| Formula | Symmetry | Case | Functional | Remark | Result | experiment |
|---|---|---|---|---|---|---|
| body-centered cubic K | - | neutral vacancy, 32-atom cell, from the pure elements | PET-OMAD-S (machine-learned potential) | - | ΔEf 0.3 eV | K (bcc, Im-3m): vacancy formation energy = 0.34 eV |
| CuAl(11-20) | P-6m2 | 5.5 Å film | DFT (r2SCAN) | doubtful | work function 4.2 eV | - |
| ReMoS2Se2 | Cm | free-standing 2D crystal, 1 layer | PBE+D3(BJ) | - | E_f -0.5 eV per atom | - |
| IrTe2 | Pa-3 | - | PET-OMat-S (machine-learned potential) | - | V/N 23 A^3/atom | IrTe2 (C2): volume = 23.77 Å³/atom (100 K, diffraction) |